Calculated properties

We ran HSE06+D3 on orthorhombic EuF$_{3}$ and found that its unit-cell parameter a is 6.605 Å, its cell parameter along the b axis is 6.987 Å and its c-axis length is 4.362 Å. In the lab, EuF3 (Pnma) shows a = 6.616, b = 7.013, c = 4.392 Å (diffraction, on the paper's own axes). When NaI (Fm$\bar{3}$m) is calculated with r²SCANh, the G (polycrystalline average) is 10.0 GPa, the polycrystalline elastic modulus E is 25.1 GPa, the isotropic transverse contraction ratio is 0.253, the single-crystal elastic constant C11 is 35.2 GPa, the single-crystal elastic constant C12 is 7.9 GPa and the single-crystal elastic constant C13 is 7.9 GPa. When NaI (Fm-3m) is measured, the shear modulus is 8.5 GPa (cubic, 293 K, polycrystal average from single-crystal data), the Young's modulus is 22 GPa, the Poisson's ratio is 0.28 (single crystal, 300 K, isotropic average of handbook single-crystal elastic constants), the C11 is 30.07 GPa (300 K) and the C12 is 8.9 GPa (NaCl type, single crystal, 298 K). When BaSm$_{2}$ZnO$_{5}$ (Pnma) is calculated with DFT-HSE06 (remark: 4f levels left out), the computed band gap is 4.58 eV. We ran OFR2 on PbCuAsS3 (Pmn21) and found that its computed band gap is 0.87 eV. Experimentally, PbCuAsS3 (Pmn21) has a band gap of 1.33 eV (295 K). When Na$_{2}$Be$_{4}$(B$_{2}$O$_{5}$)(BO$_{3}$)$_{2}$ (P1) is calculated with SCAN, the unit-cell parameter a is 8.818 Å, the cell parameter along the b axis is 12.678 Å, the c-axis length is 15.190 Å, the lattice angle α is 89.99 °, the unit-cell angle β is 89.98 ° and the unit cell angle ∠(a, b) is 69.56 °. When yttrium gallium garnet (Y$_{3}$Ga$_{5}$O$_{12}$) is calculated with vdW-DF2, the speed of sound for longitudinal waves is 6.74 km/s, the transverse sound speed c$_{T}$ is 3.77 km/s and the θ$_{D}$ is 538 K. Experimentally, Y3Ga5O12 (Ia-3d) has a Debye temperature of 585 K (garnet, from elastic constants). We ran DFT-r2SCAN on defect chalcopyrite ZnGa$_{2}$Se$_{4}$ and found that its volume is 24.2 Å^3/atom. When Cu$_{2}$MnAl Heusler alloy is calculated with DFT-HSE06, the volume is 13.6 Å^3/atom. In the lab, it shows a volume of 13.17 Å³/atom (diffraction).